crystal; space group; case; method; remark; result; experiment
HfBi2SrO6; No. 146; neutral Li at an interstitial site, 30-atom cell; DD-RSH-CAM; doubtful: a hybrid seldom loses a moment, so this one has probably kept a false state from its start; "theoretical widest gap in the density of states around E_F 2.355 eV; theoretical E_gap (HOMO-LUMO) 0.000 eV; net μ_spin per cell 0.000 μB; maximum spin magnetic moment on a single atom 0.000 μB"; -
gallium(III) selenide; No. 109; Bi incorporated on the Se sublattice (3-fold site), 1 in 24; r2SCAN+rVV10; -; "theoretical widest gap in the density of states around E_F 1.317 eV; theoretical E_gap (HOMO-LUMO) 0.000 eV"; undoped Ga2Se3 (β, Cc): band gap 1.96 eV (300 K, indirect, electroabsorption)
SnY2CaO6; No. 146; -; DFT (LDA); -; "theoretical widest gap in the density of states around E_F 3.505 eV; theoretical E_gap (HOMO-LUMO) 3.505 eV"; -
Zn3Se2Te; P3m1; -; DFT-HSE06; -; "theoretical widest gap in the density of states around E_F 1.536 eV; theoretical E_gap (HOMO-LUMO) 1.536 eV"; -
IrAsTe; No. 198; O incorporated on the As sublattice, 1 in 8; HISS; -; "theoretical widest gap in the density of states around E_F 0.639 eV; theoretical E_gap (HOMO-LUMO) 0.639 eV; net μ_spin per cell 1 μB; maximum spin magnetic moment on a single atom 0.292 μB"; -
LiK2BO3; No. 5; Zn incorporated on the B sublattice, 1 in 4; r2SCAN+D3(BJ)-ATM; -; "theoretical widest gap in the density of states around E_F 3.440 eV; theoretical E_gap (HOMO-LUMO) 0.302 eV"; -
ferroelectric orthorhombic zirconia; -; -; DFT-HSE06; -; "theoretical widest gap in the density of states around E_F 5.459 eV; theoretical E_gap (HOMO-LUMO) 5.459 eV"; ZrO2 (phase not stated): band gap 5.8 eV
Zn3CdSTe3; No. 6; neutral Cd vacancy defect (next to 1 S and 3 Te), 32-atom cell; DFT-HSE06; -; "theoretical widest gap in the density of states around E_F 1.625 eV; theoretical E_gap (HOMO-LUMO) 0.000 eV"; -
silver aluminate; No. 33; Nb incorporated on the Al sublattice, 1 in 8; DFT-HSE06; -; "theoretical widest gap in the density of states around E_F 1.553 eV; theoretical E_gap (HOMO-LUMO) 1.553 eV"; undoped AgAlO2 (Pna21): band gap 2.83 eV
Cd5MgTe6; No. 115; -; DD-r2SCANH; -; "theoretical widest gap in the density of states around E_F 2.059 eV; theoretical E_gap (HOMO-LUMO) 2.059 eV"; -
orthorhombic copper germanate; No. 51; Na incorporated on the Ge sublattice, 1 in 6; HSE06+D3(BJ); not the ground state; "theoretical widest gap in the density of states around E_F 0.936 eV; theoretical E_gap (HOMO-LUMO) 0.585 eV; net μ_spin per cell 5 μB; maximum spin magnetic moment on a single atom 0.842 μB"; undoped CuGeO3 (orthorhombic chain germanate, Pmma): band gap 3.5 eV (optical absorption)
GaAuAg2F6; No. 12; neutral Cu at an interstitial site, 30-atom cell; evGW0@r2SCAN; -; "theoretical widest gap in the density of states around E_F 2.262 eV; theoretical E_gap (HOMO-LUMO) 2.262 eV"; -
TiCdK2O4; No. 82; Hf incorporated on the Ti sublattice, 1 in 4; DFT-HSE06; -; "theoretical widest gap in the density of states around E_F 4.385 eV; theoretical E_gap (HOMO-LUMO) 4.385 eV"; -
AgAuF6; No. 149; -; HSE12s; -; "theoretical widest gap in the density of states around E_F 3.122 eV; theoretical E_gap (HOMO-LUMO) 3.122 eV"; -
calcium thioaluminate; No. 97; -; GW (G0W0@r2SCAN); -; "theoretical widest gap in the density of states around E_F 5.386 eV; theoretical E_gap (HOMO-LUMO) 5.386 eV"; CaAl2S4 (Fddd): band gap 4.83 eV (single crystal, 13 K, optical absorption)
Sn3TiS6Se2; No. 164; -; HSE06+D3(BJ); -; "theoretical widest gap in the density of states around E_F 1.102 eV; theoretical E_gap (HOMO-LUMO) 1.102 eV"; -
chalcopyrite silver aluminum sulfide; -; Sn incorporated on the S sublattice, 12.5% Sn; TASK; -; "theoretical widest gap in the density of states around E_F 1.278 eV; theoretical E_gap (HOMO-LUMO) 1.278 eV"; undoped AgAlS2 (chalcopyrite, I-42d): band gap 3.13 eV
Ag3VS3Se; R3m; neutral V interstitial, 32-atom cell; DD-RSH-CAM; doubtful; theoretical widest gap in the density of states around E_F 1.484 eV; -
V2Si2O7; C2/m; B substituting for Si, 1 in 6; r2SCAN+D3(BJ); -; "theoretical widest gap in the density of states around E_F 0.598 eV; theoretical E_gap (HOMO-LUMO) 0.000 eV"; -
Pb2NaCsBr6; No. 146; -; DFT-HSE06; -; "theoretical widest gap in the density of states around E_F 3.267 eV; theoretical E_gap (HOMO-LUMO) 3.267 eV"; -
ZrCa6Se8; No. 225; -; DFT-r2SCAN; -; "theoretical widest gap in the density of states around E_F 2.043 eV; theoretical E_gap (HOMO-LUMO) 2.043 eV"; -
BiGaO3; Pcca; Hf substituting for Bi, 1 in 8; DSH; -; "theoretical widest gap in the density of states around E_F 1.740 eV; theoretical E_gap (HOMO-LUMO) 1.622 eV; net μ_spin per cell 1 μB; maximum spin magnetic moment on a single atom 0.118 μB"; -
TlLaSeTe; No. 160; S incorporated on the Te sublattice, 7.69% S; optB88-vdW; -; "theoretical widest gap in the density of states around E_F 1.329 eV; theoretical E_gap (HOMO-LUMO) 1.329 eV"; -
Mg2SiO4; P-3m1; C substituting for Si, 1 in 4; DFT-HSE06; -; "theoretical widest gap in the density of states around E_F 6.436 eV; theoretical E_gap (HOMO-LUMO) 6.436 eV"; undoped Mg2SiO4 (forsterite, Pnma): band gap 8.7 eV (300 K, normal-incidence specular reflectance)